Calculated properties

With DFT-PBEsol, we obtain for rhombohedral NaAlTe2 in R-3m (remark: doubtful) a static dielectric constant of 17.1.

With DFT-PBEsol, we obtain for tetragonal TiPd3Zn2 in P4/mmm a formation energy of -0.59 eV per atom.

With DFT-r2SCAN, we obtain for tetragonal CaMg2Pd2 in I4/mmm a lattice constant a of 4.192 Å, a lattice constant c of 11.86 Å, a density of 4.807 g/cm³, a mean distance to the nearest neighbour of 2.764 Å and a mean distance from Pd to its 5 nearest neighbours of 2.660 Å.

With DFT-HSE06, we obtain for tetragonal Zr8AlIn in P4/m a density of states within about 0.4 eV of the Fermi level of 0.750 states/eV per atom, a shear modulus (Hill average) of 43.61 GPa, a Young's modulus (Hill average) of 113.4 GPa, a highest zone-centre vibration of the computed cell of 297.8 cm⁻¹, an energy of mixing from Zr4Al and Zr4In in the I4/m structure of -13.77 meV/atom and a Poisson's ratio (Hill average) of 0.301.

Calculations on PtGe2 in Pnnm (-2% biaxial strain in the (001) plane) with DFT-r2SCAN yield a volume of 17.7 Å³ per atom. In the lab, unstrained PtGe2 (Pnnm) shows a volume of 17.39 Å³/atom (diffraction).

Calculations on tetragonal CaSi2Al2 in P4/nmm with DFT-HSE06 yield a density of states within about 0.2 eV of the Fermi level of 0.304 states/eV per atom.

With DFT-PBEsol, we obtain for Pb4S2SeTe in R3m a volume of 28.1 Å³ per atom.

With DFT-HSE06, we obtain for orthorhombic Cs3Au2I in Immm (-3% axial strain along [001] at fixed cross-section) a computed band gap of 3.26 eV.

Calculations on hexagonal NbNiCuAl in P63mc with r2SCAN+rVV10 yield a density of states within about 0.2 eV of the Fermi level of 0.478 states/eV per atom.

Calculations on rhombohedral MgHfN2 in R-3m (-0.5% [0001] uniaxial strain) with rVV10 yield a volume of 11.4 Å³ per atom.

Calculations on β-GaSe (+2% biaxial strain parallel to (10-10), zero out-of-plane strain) with HSE06+D3 yield a computed smallest direct gap of 1.845 eV. Experimentally, unstrained GaSe (P63/mmc) has a smallest direct gap of 1.97 eV (powder, diffuse reflectance).

With PET-OMAD-S+D3(BJ) (machine-learned potential), we obtain for cubic LiHfRhPb in F-43m a shear modulus (Hill average) of 56.31 GPa, a Young's modulus (Hill average) of 148.9 GPa, an elastic constant C11 of 183.3 GPa, an elastic constant C12 of 117.2 GPa, an elastic constant C44 of 80.47 GPa and a Poisson's ratio (Hill average) of 0.322.